AlN (Fm-3m), at 3 GPa; GGA-PBE; volume 8 Å³/atom; vs experiment: AlN (P63mc) at ambient pressure: volume 10.43 Å³/atom (diffraction)
KTaO$_3$ (potassium tantalate) (Pm$\bar{3}$m, cubic), (001) biaxial strain, ε = -1%; PET-OMat-S (machine-learned potential); lowest optical phonon at the zone centre (negative if imaginary) -99.65 cm⁻¹
Be$_3$MgO$_4$ (Amm2, orthorhombic); MACE-MPA-0 (machine-learned potential); shear modulus (Hill average) 67.64 GPa; Young's modulus (Hill average) 177.3 GPa; Poisson's ratio (Hill average) 0.311; longitudinal speed of sound in a polycrystal 9.402 km/s; transverse speed of sound in a polycrystal 4.926 km/s; elastic Debye temperature 801.0 K
Li2CaSiO4 (I-42m), at 2.5 GPa; GGA-PBE; hole mass (harmonic mean over directions) 1.984 m_e